Computed values

Experiment gives Co (Fm-3m) a volume of 11.17 Å³/atom (diffraction). r2SCAN predicts that beta-cobalt metal (no spin) has a cell volume per atom of 9.9 A^3/atom.
r2SCAN predicts that tetragonal intermetallic TiAu₄ in I4/m has a ΔH_f of -0.31 eV per atom.
r²SCAN+U gives KNi3(PO4)(P2O7) in P21/c a calculated density of 3.98 g/cc and an energy relative to the most stable decomposition products of -7 meV atom⁻¹.
r2SCAN gives trigonal Ti₆Ga₂N (titanium gallium nitride) in P3̄m1 a ΔH_f of -0.78 eV per atom.
AFQMC on the volume (against r²SCAN) predicts that tetragonal AlBNa₂O₄ in I4̄ has a volume correction ΔV/V from AFQMC of 0.3 %.
r2SCAN predicts that trigonal Ti₃TaIn₂C₂ (titanium tantalum indium carbide) in P3m1 has a total magnetic moment per atom of 0.00 μB per atom.
r2SCAN gives monoclinic As₃PSi₂Zn₂ in C2 a cell volume per atom of 20.8 A^3/atom.
r²SCAN+DMFT at 600 K with a fixed double counting gives orthorhombic intermetallic Mn₅Ga₃ in Cmmm a magnetic-ion character at the poorer band edge in DMFT, set to 0 if gapless or if a wide band determines the gap of 0.00 % and a mean persistent Mn moment (DMFT) of 2.89 μB.
derived from the RPA on the volume (on r²SCAN's orbitals) predicts that tetragonal PSe₄Th₅ in I4/m has a RPA partial density of Th of 7.53 g/cc.
HSE06 predicts that trigonal BaCa₂Br₆ (barium calcium bromide) in P3̄1m has a calculated min. direct gap of 5.93 eV and a calculated electronic band gap E_g with SOC included of 5.81 eV.
r2SCAN predicts that monoclinic intermetallic Ba₆Pd₃Au in P2₁/m has a cell volume per atom of 38.6 A^3/atom.
r2SCAN predicts that perovskite caesium calcium hydride has a cell volume per atom of 19.5 A^3/atom.
r2SCAN gives GaSiO3 in P21 a calculated density of 3.25 g/cc, an energy relative to the most stable decomposition products of 111 meV atom⁻¹ and a cohesive energy E_c of 5.62 eV per atom.
r2SCAN predicts that the (103) surface of tetragonal intermetallic Co₄Pt₃ in I4/mmm has a γ_surf of 2.04 J m-2.
Experiment gives SrSiN2 (P21/c) a volume of 13.71 Å³/atom (150 K, diffraction). AFQMC on the volume (with the RPA's size correction) gives SrSiN2 in P21/c a bulk modulus from auxiliary-field quantum Monte Carlo of 115.1 GPa, a V_0 (AFQMC) of 13.70 A^3/atom and a volume correction ΔV/V from AFQMC of -0.5 %.
r²SCAN+rVV10 gives the (331̄) surface of monoclinic Mg₃SSe₂ in Cc a γ_surf of 0.68 J m-2.
r²SCAN+rVV10 predicts that Tl2HgSnTe4 in I-42m has a G of 15 GPa and a modulus of elasticity of 37 GPa.
r²SCAN+U gives gamma-dinickel orthosilicate a total magnetic moment per atom of 0.00 μB per atom.
r2SCAN predicts that the (112) surface of tetragonal intermetallic TiFePt₂ in I4/mmm has a γ_surf of 2.03 J m-2.
the RPA on the rivals' mixture (on r²SCAN's orbitals) predicts that monoclinic LiCdCl₃ (lithium cadmium chloride) in C2/m has an energy above the mixture of competing phases (RPA) of 28 meV atom⁻¹.
r2SCAN predicts that hexagonal B₉Ba₃O₁₈Sc in P6₃/m has a bulk elastic modulus of 62 GPa.
r2SCAN gives tetragonal Ti₄Co₄Ge₇ (titanium cobalt germanide) in I4/mmm a G of 103 GPa and a modulus of elasticity of 258 GPa.
derived from the RPA on the spins' coupling (on r²SCAN+U's orbitals) predicts that trigonal MnO₆SeSr in P312 has an E_FM − E_AFM for the lowest antiparallel configuration (RPA) of 9.2 meV per magnetic atom.
PBEsol+DMFT at 600 K, paramagnetic gives Mn2CrSbO6 in R3 (double counting: following, bands: pbesol, kelvin: 600) an E_g (DMFT, paramagnetic) of 2.59 eV, a largest persistent on-site moment along one axis in the paramagnetic DMFT solution of 4.85 μB and a largest single-axis instantaneous local moment from dynamical mean-field theory of 4.86 μB.